rock-salt InAs (space group Fm-3m) by GGA-PBEsol => volume 22.5 Å³ per atom [experimental value: InAs (F-43m): volume 27.79 Å³/atom (diffraction)]
lead tin oxide (PbSnO$_3$) (space group I4/m) by MS2 (remark: doubtful: it includes the strain energy of another functional's geometry) => energy of formation -1.52 eV per atom
molybdenum antimonide (Mo$_3$Sb$_7$) (space group Im-3m), at 2 GPa by PET-OMat-S (machine-learned potential) => volume 22.1 Å³ per atom
KAlMo2O8 (space group P-3m1), +2.4% biaxial strain in the (0001) plane, other dimensions held by GGA-PBE (remark: doubtful) => hole mass (harmonic mean over directions) 3.040 m_e
CuPt-type InGaP$_2$, +1.5% uniaxial strain along [0001], other dimensions held by GFN1-xTB (tight binding) => lowest optical phonon at the zone centre (negative if imaginary) 56.73 cm⁻¹
Heusler MnNi$_2$Sn by MACE-MPA-0 (machine-learned potential) => bulk modulus 146 GPa
Zr2TiNbC2Si2 (space group Pmm2) by r²SCAN => longest distance from C to its first shell of neighbours 2.410 Å
PtPdSi (space group F-43m), -1.5% biaxial strain in the (001) plane by GGA-PBEsol => density of states within about 0.2 eV of the Fermi level 0.341 states/eV per atom, mean Fermi velocity 8.233 10⁵ m/s, mean in-plane stress, positive in tension -0.268 GPa
Al$_2$PAs (space group P3m1) by GFN1-xTB (tight binding) => volume 21.4 Å³ per atom
barium zirconium titanium oxide (Ba$_2$ZrTiO$_6$) (space group P4mm), -2.4% biaxial strain in the (001) plane by GGA-PBE => strain normal to the (001) plane 4.069 %
KBiTi2O6 (space group I-42m) by MACE-MPA-0+D3(BJ) (machine-learned potential) => volume 11.7 Å³ per atom
kalininite (ZnCr$_2$S$_4$), -1.5% uniaxial strain along [001] by r²SCAN => largest spin moment on one atom 2.759 μB